* monoclinic europium(III) phosphate: PBE+D3 E_form -2.8 eV per atom; vs experiment: formation enthalpy = -1870 kJ/mol (powder, 298 K, oxide melt solution calorimetry)
* Hf3Si2 in P4/mbm: MACE-MPA-0 (a learned potential that was trained on PBE), at its own relaxed structure and not DFT's E_form -0.8 eV per atom
* Ca4LaO(BO3)3 in Cm: PBE+D3 E_form -3.1 eV per atom
* ferrous sulphate in Pnma, No. 62: revPBE E_form -1.1 eV per atom; vs experiment: FeSO4 (phase not stated): formation enthalpy = -928.4 kJ/mol (298 K)
* aluminium antimonide in F-43m, No. 216: r2SCAN0 E_form -0.4 eV per atom; vs experiment: formation enthalpy = -50.2 kJ/mol
* TaPbSe2 in P-6m2, No. 187: DFT (r2SCAN) E_form -0.8 eV per atom
* Ir2Ce in Fd-3m, No. 227: DFT (PBEsol) E_form -0.7 eV per atom
* A15 PbNb3: vdW-DF2 E_form 0.3 eV per atom; vs experiment: formation enthalpy = -41.6 kJ/mol, or -0.1078 eV/atom (high-temperature direct synthesis calorimetry)
* wurtzite-stannite MgCu2SiS4: PBE0 E_form -0.9 eV per atom
* ThSi2-type barium digermanide: PBE0 E_form -0.5 eV per atom
* Cu2Y in Imma, No. 74: B3LYP E_form -0.3 eV per atom
* LiN3 in C2/m: vdW-DF3-opt2 E_form -0.2 eV per atom; vs experiment: formation enthalpy = 2.6 kcal/mol (298 K)